First-principles data

Ni2WCu (P4/mmm) by PBEsol → volume 11.9 Å³/atom
InGa3As3N (#6) by HSE06 → volume 20.7 Å³/atom
SnBrI3 (#4), at a pressure of 1 GPa by rVV10 → volume 39.4 Å³/atom
ordered AgInS0.5Se1.5 (#5) by r2SCAN+rVV10 → volume 26.4 Å³/atom
Y5AlN6 (Cmmm) by HSE06 → volume 13.7 Å³/atom
V3AuCu (#107) by PBEsol → volume 13.4 Å³/atom
LaZrCo2Si2 (#164), under biaxial strain of -2% in the (0001) plane by PBEsol → volume 16.9 Å³/atom
Ag2InSnSb2 (Cm) by PBEsol → volume 23.0 Å³/atom
WAg2Ni (P4/mmm) by SOGGA → volume 14.8 Å³/atom
CaS3 (#41) by r2SCAN → volume 22.4 Å³/atom
BaSWO6 (#143) by rMS-RPBEl → volume 16.8 Å³/atom
In3GaAl2P4As2 (#8) by r2SCAN → volume 23.7 Å³/atom
CsNO2 (#8) by PBEsol → volume 23.8 Å³/atom
Cu2AlBSe4 (I-4), -1.5% uniaxial strain along [001] by HSE06 → volume 19.3 Å³/atom
Sr2Pt2Si3Ge3 (C2) by r2SCAN → volume 19.6 Å³/atom
Li2HfO3 (Cmmm) by optB86b-vdW → volume 10.6 Å³/atom
Zn2Cd2SeS2Te (Cm) by Stillinger-Weber (force field) → volume 25.1 Å³/atom
VPd2Zn (#65) by HSEsol → volume 13.5 Å³/atom
hexagonal La2O3 (P-3m1) by PET-MAD-S 1.6 (machine-learned potential) → volume 16.3 Å³/atom; vs observed: La2O3 (Ia-3): volume 18.62 Å³/atom (diffraction)
Li2Pb2Se3 (#12) by PET-OMat-S (machine-learned potential) → volume 26.9 Å³/atom
RuO4 (#15), at a pressure of 3 GPa by rVV10 → volume 13.2 Å³/atom
V3Rh5 (Amm2) by PET-MAD-S 1.6 (machine-learned potential) → volume 13.5 Å³/atom
ordered Hf2In0.5Ga0.5 (#12) by r2SCAN → volume 20.7 Å³/atom
body-centered cubic Li, under uniaxial strain of +1.2% in the [001] direction by PBEsol → volume 20.2 Å³/atom; vs observed: unstrained Li (Im-3m): volume 21.05 Å³/atom (20 K, diffraction)
PtPdCuSn (#119) by vdW-DF2 → volume 17.6 Å³/atom
SrCd2O3 (#65) by BLYP → volume 17.7 Å³/atom
InScGe2O7 (#5) by PBEsol → volume 12.7 Å³/atom
PtPd3 (#25) by PBEsol → volume 14.7 Å³/atom
ZnCd3Hg2Se4Te2 (#8) by MACE-MPA-0 (machine-learned potential) → volume 31.3 Å³/atom
MgHg3RhNi (C2/m), at 12 GPa by optB88-vdW → volume 18.7 Å³/atom
PdNi3Si4 (Amm2), -1% biaxial strain in the (100) plane by r2SCAN+rVV10 → volume 11.9 Å³/atom
LaYInGa (#99) by MACE-MPA-0 (machine-learned potential) → volume 26.9 Å³/atom